Simulation summary

Q: What does PBE+rVV10L give for a neutral missing molybdenum atom (site 1 of 2) in MoN (space group P63/mmc, No. 194) (supercell size: 32 atoms)?
A: The density of electronic states g(E) within roughly 0.4 eV on either side of the Fermi level is 0.376 states/eV per atom.

Q: What does SCAN give for the (111) surface of Mg2OsH6 (space group Fm-3m) (15.3 Å film)?
A: The electron affinity is 1.62 eV.

Task: estimate the GGA-PBEsol result for Sn substituting for Nb in Li2TaNbO6 (space group R3) (1 in 4).
Answer: net spin magnetisation per cell 0.999 Bohr magnetons and maximum local spin moment 0.086 Bohr magnetons

Q: What does PBE+D3(BJ) give for the (010) surface of La2OS2 (space group Pnma) (8.1 Å film) (remark: doubtful: it includes the strain energy of another functional's geometry)?
A: The specific surface energy is 1.20 J/m^2.

Q: What does GGA-PBE give for an iron substitutional on germanium (site 1 of 2) in GeO4Si (space group Pmmm, No. 47) (25% Fe substitution)?
A: The net spin magnetisation per cell is 2 Bohr magnetons and the maximum local spin moment is 1.859 Bohr magnetons.

Q: What does GGA-PBEsol give for Ta3V (space group Fm-3m, No. 225)?
A: The volume per atom is 16.6 Å³/atom.

Task: estimate the GGA-PBEsol result for a (1 0 0)-oriented Ca2Cl2CuO2 surface (space group I4/mmm, No. 139) (d_slab = 7.7 Å).
Answer: density of electronic states g(E) within roughly 0.2 eV on either side of the Fermi level 0.310 states/eV per atom

Task: estimate the MACE-MPA-0 (machine-learned potential) result for CoFe3Ni3 (space group Imm2, No. 44).
Answer: lowest q = 0 optical phonon frequency ν_opt (minus sign if imaginary) 64.00 1/cm

Q: What does GGA-PBEsol give for Cd2CuMg2O6Zn (space group Cm, No. 8)?
A: The computed VBM–CBM gap is 0.00 eV.

Task: estimate the GGA-PBEsol result for a (11-20)-oriented AsGa2P surface (space group P3m1, No. 156) (d_slab = 5.9 Å).
Answer: average nearest-neighbor distance ⟨dNN⟩ 2.356 Å, slab thickness between the outermost nuclei 4.449 Å and min. internuclear distance 2.305 Å

Task: estimate the GGA-PBE result for Cd2MgO6Zn3 (space group C2, No. 5).
Answer: average nearest-neighbor distance around Cd (CN = 4) 2.202 Å and average nearest-neighbor distance around Mg (CN = 4) 1.997 Å

Q: What does rSCAN give for HfTi2N3 (space group I4/mmm)?
A: The density of electronic states g(E) within roughly 0.4 eV on either side of the Fermi level is 0.378 states/eV per atom.

Q: What does PBE+D3(BJ) give for a sheet of 3R-MoSSe (space group R3m) (2 layers) (remark: doubtful)?
A: The E_vac − E_VBM is 5.78 eV.

Q: What does GGA-PBEsol give for a (10-10) film of SeZn (ca. 10 Å thick, outermost selenium exchanged for tellurium)?
A: The electron affinity is 3.75 eV.

Measurements on B2Mn (P6/mmm) find an ordered moment of 2.6 μB (powder, for Mn, neutron diffraction).
Task: estimate the GGA-PBEsol result for B2Mn (space group P6/mmm, No. 191).
Answer: density of electronic states g(E) within roughly 0.4 eV on either side of the Fermi level 0.270 states/eV per atom and maximum local spin moment 2.138 Bohr magnetons

Task: estimate the r2SCAN+rVV10 result for a neutral missing tellurium atom (site 2 of 3) in As2Sb2Se3Te3 (space group Cm, No. 8) (pure-element reservoirs, 30-atom supercell) (remark: doubtful: it includes the strain energy of another functional's geometry).
Answer: formation energy 1.21 eV

Q: What does PBE+D3(BJ) give for a sheet of BiSbSeTe2 (space group R3m, No. 160) (1L)?
A: The energy of cleavage is 0.45 J/m^2.

Q: What does PBE+D3(BJ) give for a sheet of SSnTe (space group P3m1, No. 156) (4-layer)?
A: The workfunction is 5.46 eV.

Q: What does EAM (force field) give for a (0 1 0)-oriented CoCu5Pt surface (space group Cm, No. 8) (d_slab = 3.9 Å)?
A: The specific surface energy is 2.17 J/m^2.

Task: estimate the GGA-PBEsol result for InGaAlP3 (space group P3m1).
Answer: formation energy from the elements -0.37 eV per atom

Task: estimate the LDA result for the (010) surface of NiAl3 (space group C2/m) (5.6 Å film) (remark: doubtful: the average over energy may be far from the value at the Fermi level itself, and can even change the other way).
Answer: density of electronic states g(E) within roughly 0.2 eV on either side of the Fermi level 0.561 states/eV per atom

Task: estimate the PBE+D3(BJ) result for SeTeW (space group Pm, No. 6).
Answer: computed VBM–CBM gap 0.00 eV

Task: estimate the r2SCAN+D4 result for Cd2HgMgS2Te2 (space group Cm, No. 8).
Answer: hole effective mass (harmonic mean over directions) 0.274 m₀

Task: estimate the GGA-PBEsol result for In5P3Sb2 (space group Imm2) (remark: without LO-TO splitting).
Answer: highest phonon wavenumber at q = 0 (without LO–TO splitting) 322 1/cm

Q: What does BLYP give for the (100) surface of GaAl2As3 (space group I-4m2) (8.1 Å film)?
A: The electron affinity is 3.75 eV.

Task: estimate the GGA-PBE result for Al4As2PSb (space group Cm, No. 8).
Answer: formation energy from the elements -0.40 eV per atom

Q: What does LDA give for a (11-20)-oriented Pb5S3SeTe surface (space group R3m, No. 160) (d_slab = 4.3 Å)?
A: The electron affinity is 3.60 eV.

Task: estimate the GGA-PBE result for the (110) surface of LaB5C (space group P4mm) (14.7 Å film).
Answer: specific surface energy 1.96 J/m^2

Q: What does LDA give for a sheet of 4Hb-Se2Ta (2-layer)?
A: The density of electronic states g(E) within roughly 0.2 eV on either side of the Fermi level is 0.673 states/eV per atom.

Q: What does GGA-PBE give for GeSi8Sn (space group Cm, No. 8)?
A: The volume per atom is 22.1 Å³/atom.

Task: estimate the GGA-PBEsol result for Be3Ga (space group P-6m2, No. 187).
Answer: volume per atom 11.0 Å³/atom

Task: estimate the GGA-PBEsol result for a (110) film of CdSr (ca. 11 Å thick, outermost strontium exchanged for barium).
Answer: workfunction 2.52 eV